Computed values

Cr₂SiB₂ in #65 by DFT-r2SCAN → atomic volume 8.8 Å3/atom
TiZnSn in #194, spin-restricted by DFT-r2SCAN → atomic volume 17.7 Å3/atom
CaMgSi in #62 by DFT-r2SCAN → atomic volume 22.8 Å3/atom; vs measured: volume 22.68 Å³/atom (100 K, diffraction)
KVBr₃ in #167 by r2SCAN+U+rVV10 → atomic volume 28.1 Å3/atom
Pd₂RhTe₂ in #164 by r2SCAN+rVV10 → atomic volume 19.8 Å3/atom
Pb2Cl3F in P2/c by DFT-HSE06 → atomic volume 28.1 Å3/atom
Rb₂TaNbO₆ in #160 by r2SCANh → atomic volume 13.4 Å3/atom
Sr₂FeInO₅ in #62 by r2SCAN+U → atomic volume 14.8 Å3/atom
ScNi₂Si₃ in #139 by DFT-r2SCAN → atomic volume 14.0 Å3/atom
YCl₃ in #176 by r2SCAN+rVV10 → atomic volume 23.5 Å3/atom; vs measured: YCl3 (C2/m): volume 31.05 Å³/atom (diffraction)
HfTaFe₄ in #186 by DFT-r2SCAN → atomic volume 14.0 Å3/atom
Ag₂FeSnS₄ in #82 by DFT-r2SCAN → atomic volume 22.9 Å3/atom; vs measured: Ag2FeSnS4 (I-42m): volume 22.57 Å³/atom (diffraction)
K₃Au₃Bi₂ in #59 by r2SCAN+rVV10 → atomic volume 33.2 Å3/atom
I-Cu2WS4 in I-42m by HSEsol → atomic volume 21.9 Å3/atom
CsAuTeS2 in C2/c by r2SCAN+rVV10 → atomic volume 31.2 Å3/atom
Cu₃NbSe₄ in #121 by vdW-DF-cx → atomic volume 20.9 Å3/atom